First-principles data

Experimentally, bulk PbS0.5Se0.5 (alloy, Fm-3m) has a band gap of 0.33 eV (300 K). When a (11-20) slab of Pb$_{2}$SSe [R-3m] (film thickness 8.5 Å) is calculated with LAK, the calculated minimum direct band gap is 1.666 eV.

When a (110) slab of cubic KSF [Fm-3m] (film thickness 11.5 Å) is calculated with DFT-PBE (remark: doubtful: it includes the strain energy of another functional's geometry), the E$_{surf}$ is 0.34 J/m2.